First-principles data

At the r2SCAN level, Cu2O, doped with 10^18.5 cm⁻³ Na and 10^20.5 cm⁻³ Ag, grown at 950 °C with anion share 1 shows a thermal ionisation energy of the acceptor of 0.145 eV and a decimal logarithm of the compensation charge density in cm⁻³ of 16.55. According to r2SCAN meta-GGA, Be4WO7 (beryllium tungsten oxide) (F-43m, cubic) has a magnetic moment of 0.00 μB per atom. According to r2SCAN meta-GGA, MgZr2N3 (Immm) has a B0 of 225 GPa. At the r2SCAN meta-GGA level, CaCuSi (calcium copper silicide) (P63/mmc, hexagonal) shows a crystal density of 3.63 g/cm^3, an E_compound − E_competing phases of 12 meV atom⁻¹, a cohesive energy of 3.97 eV per atom and a DOS(EF) of 0.62 per eV per atom. According to r2SCAN+rVV10, Zn4In3Al5Se16 (zinc indium aluminum selenide) (P-4, tetragonal) has a magnetic moment of 0.00 μB per atom. At the HSE06+D3 level, WTe2 (P63/mmc) shows a mean atomic volume of 23.0 Å³ per atom. According to GW (G0W0 from r2SCAN), KNaZn2P2 (potassium sodium zinc phosphide) (P-3m1, trigonal) (start: r²SCAN) has a computed energy band gap of 2.18 eV. At the r2SCAN+rVV10 level, Mg4TeSe2S (P-4m2, tetragonal) shows a crystal density of 3.22 g/cm^3, an E_compound − E_competing phases of 48 meV atom⁻¹ and a cohesive energy of 3.65 eV per atom. At the r2SCAN meta-GGA level, NaHSeO4 (P21/c, monoclinic) shows a crystal density of 3.07 g/cm^3, an E_compound − E_competing phases of -8 meV atom⁻¹ and a cohesive energy of 3.62 eV per atom. At the r2SCAN+rVV10 level, SrSnS3 (strontium tin sulfide) (Pnma, orthorhombic) shows a mean atomic volume of 22.6 Å³ per atom. According to r2SCAN meta-GGA, the (110) surface plane of full-Heusler LuPd2Sn has a vacuum work function of 3.82 eV. At the r2SCAN level, zinc-doped GaAs with a dopant concentration of 10^16.4 cm⁻³, annealed at 400 °C after growth at 675 °C, an anion share of 0.38 and a hydrogen partial pressure of 10^−1 bar (remark: in holes, at the solubility limit) shows a doping limit in cm⁻³ (log10) of 20.35. Experimentally, HoCuSi (P63/mmc) has a saturation moment per atom of 3.157 μB (in a saturating field, magnetization). According to r2SCAN meta-GGA, HoCuSi (holmium copper silicide) (P63/mmc, hexagonal) (remark: 4f moments left out) has a magnetic moment of 0.00 μB per atom. At the r2SCAN+rVV10 level, the (010) surface plane of Ba3TiTe5 (barium titanium telluride) (Imm2, orthorhombic) shows a vacuum work function of 2.50 eV. At the PBE (five facets) level, the ZrN (B1) structure at a richness in nitrogen of 0.6 shows a percentage of {100} facets of 90.2 %, a Φ_avg of 2.72 eV, a work function spread of 1220 meV and an average surface stress of 2.69 N/m. Experiment gives Li2WO4 (C2/c) a volume of 10.36 Å³/atom (diffraction). At the r2SCAN meta-GGA level, Li2WO4 (lithium tungsten oxide) (Fd-3m, cubic) shows a mean atomic volume of 10.8 Å³ per atom.